Simulation summary

Compound & Space group & Case & Method & Result & experiment \\
\hline
SrCa2Fe6As6 & C2/m & - & DFT (PBE) & lattice constant a 15.60 Å; lattice constant b 5.637 Å; lattice constant c 6.073 Å; β of the conventional cell 106.0 ° & - \\
NbMoO5 & Amm2 & -1.5% uniaxial strain along [001] & DFT (PBEsol) & lattice constant a 3.800 Å; lattice constant b 3.856 Å; lattice constant c 12.68 Å; density 4.806 g/cm³; mean distance to the nearest neighbour 1.900 Å; shortest distance from Mo to its first shell of neighbours 1.900 Å & - \\
Al2 O6 Sr1 Zr1 & P4/mmm & at 6 GPa & DFT (PBEsol) & lattice constant a 3.647 Å; lattice constant c 7.308 Å; density 5.618 g/cm³; mean distance to the nearest neighbour 1.962 Å; shortest distance from Al to its first shell of neighbours 1.810 Å; longest distance from Al to its first shell of neighbours 1.844 Å & - \\
Co8 Nb1 Ti3 & R3m & +1.5% biaxial strain in the (11-20) plane & DFT (PBEsol) & lattice constant a 4.697 Å; lattice constant c 23.16 Å; density 8.074 g/cm³; longest distance from Nb to its first shell of neighbours 2.922 Å; strain normal to the (11-20) plane -1.038 % & - \\
Al1 Ga1 P1 Sb1 & Pmm2 & - & DFT (PBEsol) & lattice constant a 4.090 Å; lattice constant b 4.095 Å; lattice constant c 5.812 Å; density 4.255 g/cm³; mean distance to the nearest neighbour 2.463 Å & - \\
ZrSiC2 & P63mc & - & DFT (PBEsol) & lattice constant a 3.354 Å; lattice constant c 10.82 Å; density 4.515 g/cm³; mean distance to the nearest neighbour 1.950 Å & - \\
BaBiO2I & Cmcm & - & DFT (PBEsol) & lattice constant a 6.037 Å; lattice constant b 13.89 Å; lattice constant c 5.838 Å; density 6.855 g/cm³; mean distance to the nearest neighbour 2.568 Å & a = 6.049, b = 14.022, c = 5.821 Å (diffraction, on the paper's own axes) \\
FePd (iron palladium) & R$\bar{3}$m & no spin & DFT (PBEsol) & lattice constant a 2.610 Å; lattice constant c 12.56 Å; density 10.91 g/cm³; mean distance to the nearest neighbour 2.579 Å & - \\
WC-type MoN & P-6m2 & +1% uniaxial strain along [1-100] & DFT (PBEsol) & lattice constant a 2.866 Å; lattice constant c 2.820 Å; density 9.156 g/cm³; mean distance to the nearest neighbour 2.167 Å; shortest distance from Mo to its first shell of neighbours 2.167 Å; longest distance from Mo to its first shell of neighbours 2.176 Å & unstrained MoN (Bh, P-6m2): a = 2.87, c = 2.81 Å; unstrained MoN (hexagonal): density 9.18 g/cm³ (theoretical (full) density) \\
B2 Cr1 Ni2 Ti1 & P$\bar{6}$2m & - & DFT (PBE) & lattice constant a 8.194 Å; lattice constant c 3.052 Å & - \\
TiSe & P63/mmc & +1.2% biaxial strain in the (0001) plane & DFT (PBEsol) & lattice constant a 3.398 Å; lattice constant c 6.695 Å; density 6.293 g/cm³; mean distance to the nearest neighbour 2.579 Å; shortest distance from Ti to its first shell of neighbours 2.579 Å; longest distance from Ti to its first shell of neighbours 2.579 Å & unstrained TiSe (NiAs type, P63/mmc): a = 3.572, c = 6.205 Å \\
Al2 Ga4 N5 P1 & P3m1 & -1.2% biaxial strain in the (0001) plane & DFT (PBE) & lattice constant a 3.243 Å; lattice constant c 16.36 Å; density 4.836 g/cm³; mean distance to the nearest neighbour 1.970 Å; shortest distance from P to its first shell of neighbours 2.216 Å; longest distance from P to its first shell of neighbours 2.381 Å & - \\